Simulation summary

crystal	symmetry	case	measured	method	result
Cd$_4$BeSe$_5$	No. 82	-	-	r²SCAN+rVV10	computed energy gap 1.5 eV
tetrapotassium divanadate (K$_4$V$_2$O$_7$)	No. 1	-	-	r2SCAN	cell volume per atom 17 Å³ per atom
Sm$_3$CBi	No. 63	-	-	PBEsol	f-electron excitation energy to the unoccupied bands in the Hubbard-I approximation 5.1 eV
MgFeInS4	P21/m	-	-	r2SCAN	cell volume per atom 23 Å³ per atom
TaNbP$_2$	No. 44	-	-	r2SCAN	cell volume per atom 16 Å³ per atom
EuHfN$_2$	No. 227	-	-	r2SCAN	modulus of elasticity in shear 135 GPa; modulus of elasticity 326 GPa
BiInTe$_3$	No. 156	-	-	r²SCAN+rVV10	exfoliation energy (E$_{exf}$) 18.3 meV Å⁻²
magnesium indium selenide (MgIn$_2$Se$_4$)	No. 82	-	-	r²SCAN+rVV10	total magnetic moment per atom 0.0 μB/atom
TlInCl2	Pnma	-	-	r2SCAN	high-frequency dielectric constant ε$_∞$ (r2SCAN) 5.42
KTiVO$_5$	No. 14	-	-	r²SCAN+rVV10	enthalpy of formation -2.8 eV/atom
Cu2GeSe3	P1	-	Cu2GeSe3 (Imm2): band gap 0.78 eV	r2SCAN	computed energy gap 0.0 eV
LiAg2Al	Fm-3m	-	-	r2SCAN	mass density 6.68 g/cc; cohesion energy 2.95 eV/atom; electronic DOS g(E$_F$) 0.26 per eV per atom
potassium beryllium fluoroborate (KBe$_2$(BO$_3$)F$_2$)	No. 155	-	optical gap 8.43 eV (UV absorption edge)	HSE06	computed energy gap 8.1 eV
ZrTiB$_4$	No. 65	-	-	r2SCAN	cell volume per atom 10 Å³ per atom
FeAuF$_4$	No. 53	-	-	r²SCAN+U	cell volume per atom 15 Å³ per atom
calomel (dimercury dichloride)	-	start: r²SCAN	band gap 3.5 eV	GW (G0W0 from r²SCAN)	computed energy gap 4.0 eV